cubic ZrN (100) surface; r²SCAN; E<sub>vac</sub> − E<sub>F</sub> 2.10 eV [observed: ZrN (Fm-3m): work function = 3.9 eV]
2H-SnS2 in P-3m1; HSE06, on the structure from r2SCAN+rVV10, of the electrons alone, at long wavelengths; birefringence Δn calculated with HSE06 0.491; n<sub>HSE06</sub> 2.540 [observed: size of the birefringence = 0.69 (CdI2 type, single crystal, at 690 nm), refractive index = 2.16 (along c)]
ScSbO<sub>4</sub> in Cmmm, orthorhombic, temperature: 300; r²SCAN; phonon thermal conductivity κ<sub>ph</sub> in the direction where it is highest, from the Boltzmann equation with r2SCAN at 300 K 52.30 W/(m·K); isotropic average of the lattice thermal conductivity tensor at 300 K without isotopic disorder (phonon Boltzmann equation, r2SCAN meta-GGA) 34.52 W/(m·K); proportion of heat-carrying phonon scattering due to four-phonon interactions in an r2SCAN BTE calculation at 300 K 4.0 %; thermal-conductivity-weighted median phonon mean free path at 300 K from r2SCAN BTE calculations 65.9 nm; r2SCAN phonon thermal conductivity in the a direction at 300 K from Boltzmann transport theory 20.08 W/(m·K); κ<sub>L</sub> along b at 300 K (r2SCAN, phonon BTE) 30.60 W/(m·K)
GaY<sub>2</sub>SiI<sub>2</sub> in P3m1, trigonal; r2SCAN, for the best-conducting or the mean polarisation (remark: above a zero of ε1 at 0.87 eV that is too damped to count); energy of the lowest-lying plasmon mode for the most conducting or the mean polarization 15.68 eV
Zn<sub>3</sub>Ag<sub>6</sub>PdRhRu<sub>4</sub>Ge<sub>2</sub>Si in P4mm, tetragonal; PBEsol; mean atomic volume 14.4 Å3/atom
HgAsP in P4<sub>1</sub>2<sub>1</sub>2, tetragonal, temperature: 600, bands: hse06, carriers: holes, doping: 19; perturbation theory (r2SCAN); electronic dielectric constant supplied to AMSET 13.6
Hf<sub>3</sub>CN in R-3, rhombohedral; r²SCAN; crystallographic density D<sub>x</sub> 13.08 g/cm3; energy above the lowest-energy combination of other phases 145 meV per atom; cohesive energy (E<sub>coh</sub>) 7.50 eV atom⁻¹; electronic density of states at the Fermi level N(E<sub>F</sub>) 0.68 per eV per atom
Ti3Ge in Pm-3m; linear response in r2SCAN; electron-phonon coupling strength 0.66
SbAsTe<sub>2</sub>Se in P3m1, trigonal; r2SCAN+rVV10; enthalpy of formation -0.11 eV atom⁻¹
Zr<sub>2</sub>AlS<sub>4</sub> in Fd-3m, cubic; r²SCAN; enthalpy of formation -1.55 eV atom⁻¹
SnAu<sub>2</sub>Sb in Pmn2<sub>1</sub>, orthorhombic; r²SCAN; crystallographic density D<sub>x</sub> 11.03 g/cm3; energy above the lowest-energy combination of other phases 4 meV per atom; cohesive energy (E<sub>coh</sub>) 3.25 eV atom⁻¹; electronic density of states at the Fermi level N(E<sub>F</sub>) 0.32 per eV per atom
ReCuO<sub>4</sub> in Cmcm, orthorhombic; r2SCAN+U; enthalpy of formation -1.53 eV atom⁻¹
Ge<sub>3</sub>Si in P3m1, trigonal; r2SCANh; total magnetic moment per atom 0.00 μB per atom
Sr<sub>2</sub>Ba<sub>2</sub>AsPH<sub>2</sub> in P2<sub>1</sub>/m, monoclinic; r2SCAN+rVV10; shear modulus μ 18 GPa; Young's modulus of elasticity 46 GPa
ZnO in P4<sub>2</sub>/mnm, tetragonal, temperature: 300; Boltzmann equation in PET-MAD, on a structure that the potential relaxed and DFT didn't; direction-averaged lattice thermal conductivity at 300 K from the phonon BTE with a machine-learning interatomic potential 27.97 W/(m·K); BTE-calculated κ<sub>latt</sub> in the direction of easiest heat flow at 300 K (ML interatomic potential) 32.47 W/(m·K); Boltzmann-transport lattice thermal conductivity κ<sub>l</sub> along the poorest-conducting direction at 300 K from a machine-learned force field 25.71 W/(m·K); ratio of κ<sub>L</sub> along the most conductive direction to that along the least conductive at 300 K (Boltzmann transport, ML interatomic potential) 1.26; Tr(κ<sub>L</sub>)/3 of the isotope-pure crystal at 300 K from the phonon Boltzmann equation with an ML interatomic potential 30.02 W/(m·K); mean ratio of phonon linewidth to phonon frequency at 300 K from the Boltzmann equation with MLIP force constants 1.44 % [observed: ZnO (P63mc): thermal conductivity = 54 W/(m K) (300 K, handbook value)]
AlRu<sub>2</sub>Fe<sub>2</sub>Si<sub>3</sub> in Pn-3m, cubic; r²SCAN; mean atomic volume 11.5 Å3/atom
Be2SeS in Pmn21, wavelength: 248, thickness: 2000, diameter: 50, bias: 3, gap: HSE06, bands: semilocal, shift: 0.9; AMSET (on r2SCAN's bands) (remark: with an input set by hand); photodiode electron mobility μ<sub>n</sub> 549.6 cm²/Vs; photodiode hole mobility μ<sub>h</sub> 252.6 cm²/Vs
Y3InC2 in Pmmn, (010) surface; r²SCAN; surface energy 0.69 J m-2
Al<sub>2</sub>BeSiN<sub>4</sub> in I-4, tetragonal; r2SCAN+rVV10; total magnetic moment per atom 0.00 μB per atom
Au<sub>6</sub>AgCu<sub>6</sub> (110) surface in I4/mmm, tetragonal; r²SCAN; E<sub>vac</sub> − E<sub>F</sub> 4.78 eV
Ti4AlSiN2 in Pmmn, pair: Al Si; a learned potential, in random cells that it relaxed and DFT didn't; MLFF-predicted energy of ordering for MLFF-relaxed structures not relaxed in DFT 1 meV per atom
UMnPb<sub>2</sub>O<sub>6</sub> in R3, rhombohedral; r2SCAN+U; mean atomic volume 14.7 Å3/atom
GaInAg<sub>2</sub>Te<sub>3</sub>Se in P1, triclinic; HSE06; calculated min. direct gap 1.07 eV
GaGeN4P in R3; HSE06; calculated energy band gap 4.80 eV
V<sub>3</sub>N (111) surface in C222<sub>1</sub>, orthorhombic; r²SCAN; surface energy 2.74 J m-2
Pt2HfO6 in P-31m, temperature: 300; r²SCAN; phonon thermal conductivity κ<sub>ph</sub> in the direction where it is highest, from the Boltzmann equation with r2SCAN at 300 K 35.20 W/(m·K); isotropic average of the lattice thermal conductivity tensor at 300 K without isotopic disorder (phonon Boltzmann equation, r2SCAN meta-GGA) 31.50 W/(m·K); proportion of heat-carrying phonon scattering due to four-phonon interactions in an r2SCAN BTE calculation at 300 K 3.0 %; thermal-conductivity-weighted median phonon mean free path at 300 K from r2SCAN BTE calculations 114.1 nm; r2SCAN phonon thermal conductivity in the a direction at 300 K from Boltzmann transport theory 35.20 W/(m·K); κ<sub>L</sub> along b at 300 K (r2SCAN, phonon BTE) 35.20 W/(m·K)
Cu<sub>5</sub>AgO<sub>3</sub> in P-3m1, trigonal; r2SCANh; enthalpy of formation -0.48 eV atom⁻¹
Sc<sub>4</sub>SbS<sub>2</sub> (130) surface in Cmcm, orthorhombic; r²SCAN; surface energy 0.79 J m-2
Ag<sub>2</sub>Ba<sub>3</sub>Li<sub>2</sub>NaPo<sub>2</sub>Te<sub>6</sub> in Cmm2, orthorhombic; r2SCAN+rVV10, for the best-conducting or the mean polarisation; energy of the lowest-lying plasmon mode for the most conducting or the mean polarization 2.07 eV
FeRbN<sub>2</sub> in Fd-3m, cubic; r²SCAN; shear modulus μ 41 GPa; Young's modulus of elasticity 110 GPa
NbDy<sub>2</sub>LiO<sub>6</sub> in R3, rhombohedral; r²SCAN; mean atomic volume 12.7 Å3/atom
CoBe<sub>3</sub>S<sub>4</sub> in P3m1, trigonal; HSE06; calculated energy band gap 2.34 eV